First-principles data

- orthorhombic SO2 [Aea2], uniaxial strain ε = -1% along [010]: evGW0@r²SCAN theoretical minimum direct band gap 8.167 eV
- orthorhombic CO2 [Pbcn], at 0.5 GPa: vdW-DF2 electron band mass 0.72 m0
- monoclinic CoSi2 [C2/m]: PET-OMat-S (machine-learned potential) atomic volume 13 Å³ per atom; vs lab value: CoSi2 (Fm-3m): volume 12.87 Å³/atom (diffraction)
- cubic Sr3PbO4 [Pm-3m]: DFT (PBEsol) electron band mass 0.31 m0
- trigonal KFeO6I [P312], at 5 GPa: DFT (PBEsol) largest local spin magnetic moment μ_spin 1.586 Bohr magnetons
- orthorhombic NaAgIn2Se4 [Ama2]: DFT (PBEsol) enthalpy of formation -0.5 eV/atom
- monoclinic ordered Ta0.3Nb0.7 [C2/m], (010)-plane biaxial strain: +1%: HSE06 hybrid DFT density of states N(E) averaged over approximately E_F ± 0.2 eV 1.168 states/eV per atom
- CrTiBr5 [Immm]: DFT (PBEsol) density of states N(E) averaged over approximately E_F ± 0.2 eV 0.525 states/eV per atom, spin polarization near the Fermi level 96.31 %, largest local spin magnetic moment μ_spin 3.753 Bohr magnetons
- Ti4GaC3 MAX phase, (0001)-plane biaxial strain: -2%: r2SCAN meta-GGA atomic volume 12 Å³ per atom
- orthorhombic PtCo5Al6 [Cmmm], lattice parameters set to PtRu5Al6 values: DFT (PBEsol) magnetization M 0.2 Bohr magnetons per atom
- orthorhombic Pt2Ni [Immm], ferromagnetic configuration: DFT (PBEsol) magnetization M 0.4 Bohr magnetons per atom
- tetragonal Fe4CoPd2Ni [P4/mmm]: r2SCAN meta-GGA density of states N(E) averaged over approximately E_F ± 0.2 eV 0.687 states/eV per atom, spin polarization near the Fermi level -64.00 %, largest local spin magnetic moment μ_spin 3.005 Bohr magnetons
- In5GaSe6 [Cm]: optPBE-vdW (remark: doubtful: it includes the strain energy of another functional's geometry) enthalpy of formation -0.5 eV/atom
- Mg4ZrAg5 [P4/mmm], -0.5% biaxial strain in the (110) plane: r2SCAN meta-GGA strain along the (110) plane normal 0.375 %
- wurtzite InAs: r2SCAN meta-GGA single-crystal elastic constant C44 23.06 GPa, Poisson's ratio from the Hill-averaged bulk and shear moduli 0.289, empirically predicted hardness H_V 4.289 GPa, polycrystalline P-wave velocity 4.160 km/s, polycrystalline transverse sound velocity 2.266 km/s, Debye temperature derived from elastic moduli 246.4 K; vs lab value: InAs (F-43m): Poisson's ratio 0.282 (isotropic average of measured elastic constants), longitudinal speed of sound 4.2 km/s, transverse speed of sound 2.35 km/s; InAs (sphalerite, F-43m): Vickers hardness 3.3 GPa, Debye temperature 249 K (0 K)
- trigonal ZrGe2O6 [P-31m]: DFT (PBEsol) (remark: doubtful) hole effective mass (harmonic mean over directions) 1.883 m0
- monoclinic Hf2Zr2RuRh3 [Cm]: DFT (PBEsol) density of states N(E) averaged over approximately E_F ± 0.4 eV 0.499 states/eV per atom, energy difference ΔE with respect to the Amm2 arrangement having 40% dissimilar-atom pairs 14.46 meV per atom
- rhombohedral In4Ga3N6Sb [R3m]: DFT-LDA density of states N(E) averaged over approximately E_F ± 0.4 eV 0.103 states/eV per atom
- PrGaO3 [Pm-3m]: r2SCAN meta-GGA optical reflectance for 589 nm light 14.47 %, optical constant n at 589 nm 2.225, optical extinction coefficient at a wavelength of 589 nm 0.078, optical constant n at 193 nm 2.591, optical extinction coefficient at a wavelength of 193 nm 0.704
- monoclinic Ga2Al4N3P3 [Cm], +2% biaxial strain parallel to (100), zero out-of-plane strain: HSE06 hybrid DFT theoretical minimum direct band gap 1.206 eV, ΔE vs. the undeformed cell 11.14 meV per atom, mean in-plane stress (negative in compression) 5.750 GPa
- monoclinic Ni3Ag2Cu2 [C2/m]: EAM (force field) shear modulus (VRH average) 21.98 GPa, polycrystalline Young's modulus (Hill) 61.97 GPa, Poisson's ratio from the Hill-averaged bulk and shear moduli 0.410, polycrystalline P-wave velocity 3.960 km/s, polycrystalline transverse sound velocity 1.547 km/s, Debye temperature derived from elastic moduli 219.8 K
- ZrMnIr [Imma]: DFT-LDA density of states N(E) averaged over approximately E_F ± 0.2 eV 1.026 states/eV per atom, largest local spin magnetic moment μ_spin 1.838 Bohr magnetons
- monoclinic NbTiW4CN5 [Pm]: r2SCAN meta-GGA density ρ 13.00 g/cc, average nearest-neighbor distance 2.164 Å, unit cell dimension a 5.000 Å, cell length b 2.887 Å, cell parameter along the c axis 8.475 Å, β (conventional cell) 90.05 °
- trigonal InAl5PAs5 [P3m1]: HSE06 hybrid DFT theoretical electronic band gap 1.7 eV
- trigonal SrNiSO6 [P312], (0001)-plane biaxial strain: +1%: HLE17 theoretical electronic band gap 1.4 eV
- monoclinic SnWS3Se [C2/m]: rev-vdW-DF2 enthalpy of formation -0.4 eV/atom
- hexagonal Ti4InAs3 [P6_3/mmc]: DFT-LDA theoretical electronic band gap 0.0 eV
- orthorhombic V8MnAu2Al [Pmmm]: DFT (PBE) magnetization M 0.4 Bohr magnetons per atom
- La4Sc2O [I4/mmm]: HSE06 hybrid DFT atomic volume 31 Å³ per atom
- orthorhombic Ag5Pd3Al [Imm2], (010)-plane biaxial strain: +1.2%: r2SCAN meta-GGA unit cell dimension a 3.926 Å, cell length b 8.624 Å, cell parameter along the c axis 8.648 Å, density ρ 10.04 g/cc, average nearest-neighbor distance 2.742 Å, d_min(Al–first shell) 2.669 Å
- cubic HfZr3Co4Fe4In4 [P-43m]: DFT (PBEsol) lowest ω_opt(Γ) (< 0 if imaginary) 116.8 cm^-1
- hexagonal YRu2Cd3 [P6/mmm], at 10 GPa: r2SCAN meta-GGA volumetric strain -7.103 %